Calculated properties

SevenNet-0+D3(BJ) (machine-learned potential) predicts that Zn₅SSe₂Te₂ (R3m, No. 160) (remark: without LO-TO splitting) has an ω_max(Γ) of 276 1/cm.
PBEsol+D3(BJ) gives a sheet of CdCl2 (R-3m) (1 layer) a calculated smallest direct gap of 4.267 eV. When bulk CdCl2 (R-3m) is measured, the band gap is 6.4 eV (single crystal, near-normal-incidence reflectance).
MACE-MPA-0+D3(BJ) (machine-learned potential) predicts that zinc blende GaP has a mean atomic volume of 20.2 Å3/atom. In experiments on GaP (F-43m), the volume is 20.24 Å³/atom (diffraction).
DFT-r2SCAN predicts that the (101) surface of SrFe2As2 (I4/mmm) (11.3 Å film) (remark: doubtful) has a density of states N(E) averaged over approximately EF ± 0.2 eV of 0.924 states/eV per atom.